crystal  space group  case  observed  functional  remark  calculated direct band gap [eV]
BaTiO3  Pm-3m  on the lattice of SrTiO3  unstrained BaTiO3 (Pm-3m): band gap 3.41 eV (thermal gap from high-temperature equilibrium conductivity (above 600 C), conductivity minimum vs PO2)  GW (G₀W₀@PBE)  doubtful: the step to a band edge, which was taken from another method's bands, may not hold here  3.262
HfGe<sub>2</sub>Si<sub>3</sub>N<sub>8</sub>  C2  under biaxial strain of -3% in the (001) plane  -  GGA-PBEsol  -  1.677
ordered WSe<sub>0.5</sub>Te<sub>1.5</sub>  P-3m1  -  -  r²SCAN  -  0.656
CaFCl  P4/nmm  (001) biaxial strain, ε<sub>∥</sub> = +1.5%, ε<sub>⊥</sub> = 0  -  PBEsol0  -  7.870
silicon(IV) oxide  P6<sub>2</sub>22  under biaxial strain of -1% in the (0001) plane  unstrained SiO2 (P42/mnm): optical gap 8.75 eV (single crystal, 290 K, optical absorption threshold)  HSE06@PBE  -  7.538
cubic BaZrO3  Pm-3m  -  smallest direct gap 4.89 eV (cubic perovskite, UV-visible transmittance)  HSEsol  -  4.871
ordered KBr<sub>0.5</sub>I<sub>0.5</sub>  P4/mmm  shear strain of +2.25% between the [100] and [001] directions  -  GW (G₀W₀@PBE)  -  5.298
PdRbCsIBr5  Imm2  -  -  DFT-LDA  -  0.284
Ge5SiN8  Pm  +1.2% shear strain between [010] and [001]  -  HSE06@PBE  -  3.725
BaTe  Fm-3m  on the lattice of SrTe  -  GGA-PBE  -  1.642
ordered AlAs<sub>0.5</sub>Sb<sub>0.5</sub>  P-4m2  -  -  WC  -  0.586
indium(II) selenide  -  two-dimensional crystal  -  vdW-DF-cx  -  1.753